Simulation summary

Crystal & Symmetry & System & Method & Remark & Result & experiment \\
\hline
LiCaAu$_5$ & I$\bar{4}$m2 & - & r²SCAN & - & ρ$_{calc}$ 13.01 g/cc; decomposition energy (negative if stable) -5 meV atom⁻¹; E$_{coh}$ per atom 3.49 eV/atom; total density of states (TDOS) at E$_F$ 0.33 per eV per atom & - \\
CO$_2$ (carbon dioxide) & P4$_2$/mnm & - & rev-vdW-DF2 & - & atomic volume 15 A^3/atom & CO2 (Pa-3): volume = 14.82 Å³/atom (150 K, diffraction) \\
Ti$_2$PdAl$_3$ & P6$_3$/mmc & - & r²SCAN & - & average energy of a set of vacancies 2.00 eV & - \\
rock-salt lead selenide & Fm$\bar{3}$m & - & r²SCAN & - & bulk modulus K 52 GPa & bulk modulus = 47.7 GPa (cubic, from single-crystal elastic constants) \\
Hf$_2$BiN & P6$_3$/mmc & - & r²SCAN & - & ΔH$_f$ -0.9 eV/atom & - \\
Ag7CuCr8Zr8S32 & Fmm2 & - & r²SCAN & - & ΔH$_f$ -1.2 eV/atom & - \\
SmGa & Cmcm & - & r²SCAN & - & ρ$_{calc}$ 7.20 g/cc; decomposition energy (negative if stable) -27 meV atom⁻¹; total density of states (TDOS) at E$_F$ 0.69 per eV per atom & - \\
NaSr$_2$Ta$_3$O$_9$ (01$\bar{1}$2) & P$\bar{3}$m1 & - & r²SCAN & - & surface formation energy 1.3 J m⁻² & - \\
Ti$_3$CdC$_2$ MAX phase (0001) & - & - & r²SCAN & - & surface formation energy 1.6 J m⁻² & - \\
SrPtSb & P$\bar{6}$m2 & neutral point defect V$_{\mathrm{Sb}}$ & r²SCAN & - & total magnetic moment change ΔM upon vacancy formation 0.00 Bohr magnetons & - \\
AuSO4 & Pbca & Zn on Au's site & the study of a defect in HSE06 (with r2SCAN+rVV10's lattice and size correction) & - & HSE06 donor ionization energy 1.30 eV; HSE06 acceptor ionisation energy of the defect, measured from the top of the valence band 2.47 eV; HSE06-calculated depth ΔE of the deepest defect level from the closer of E$_c$ and E$_v$ 1.30 eV & - \\
zinc-blende beryllium sulfide & - & - & r²SCAN & - & ρ$_{calc}$ 2.36 g/cc; decomposition energy (negative if stable) -1222 meV atom⁻¹; E$_{coh}$ per atom 4.60 eV/atom & density = 2.36 g/cm³ (cubic, 298 K), cohesive energy = 200 kcal/mol, or 4.34 eV per atom (four-coordinate structure) \\
OsPdSb$_6$ & C2/m & - & r2SCAN+rVV10 & - & ρ$_{calc}$ 8.36 g/cc; decomposition energy (negative if stable) -39 meV atom⁻¹; E$_{coh}$ per atom 3.92 eV/atom; total density of states (TDOS) at E$_F$ 0.01 per eV per atom & - \\
RuAuBe$_2$ (110) & Fm$\bar{3}$m & - & RPA, on RPBE's structures & - & ΔE$_{ads}$ of CO at the RPA level -1.94 eV & - \\
TiTaN & P4/nmm & neutral point defect V$_{\mathrm{N}}$, N-rich conditions & r²SCAN & - & energy of formation 3.7 eV & - \\
Bi$_{24}$OsSb$_7$S$_{48}$ (101) & P1 & - & r2SCAN+rVV10 & - & surface formation energy 0.4 J m⁻² & - \\
CrAs & F-43m & - & r2SCAN+rVV10 & - & ΔH$_f$ 0.0 eV/atom & - \\
Sc2AgZn16 & R3m & (10-11) surface & r²SCAN & - & surface formation energy 1.2 J m⁻² & - \\
YZrGe (001) & I4/mmm & - & r²SCAN & - & work function 2.8 eV & - \\
eta2-CuAl & C2/m & (010) surface & r²SCAN & on (010), nearest to Al, at a higher saddle than the lowest, with the bond at 1.17 Å & transition-state energy E$_{TS}$ for dissociative adsorption of N$_2$ (r²SCAN) 1.061 eV & - \\
Co3Ni8 & C2/m & (010) surface & r²SCAN & - & work function 4.8 eV & - \\
SrGaAs & P3m1 & - & r²SCAN & - & computed lowest direct bandgap 0.84 eV & - \\
Zr$_5$Sn$_3$N & P6$_3$/mcm & - & r²SCAN & - & magnetic moment 0.0 Bohr magnetons per atom & - \\
Ag$_3$TaSe$_2$S$_2$ (100) & C2 & - & r2SCAN+rVV10 & - & E$_{vac}$ − E$_{CBM}$ (semilocal DFT) 4.85 eV; semilocal ionization energy 6.01 eV & - \\